Crystal	Symmetry	Case	Theory	Result	experiment
orthorhombic GeS	No. 62	sheet, layer count 2	vdW-DF	valence band maximum below the vacuum level 5.11 eV	GeS (orthorhombic layered, Pnma): ionisation energy = 5.74 eV (XPS)
ordered Hf0.5Zr0.5Se2	No. 12	sheet, thickness 1 layer	HSEsol	calculated smallest direct gap 1.042 eV	-
In1 S1	No. 194	sheet, layer count 3	HSE06@PBE	valence band maximum below the vacuum level 6.44 eV	-
SrNi2Ge2	I4/mmm	(101) surface, 11.5 Å film	DFT-PBEsol	specific surface energy 1.19 J m⁻²	-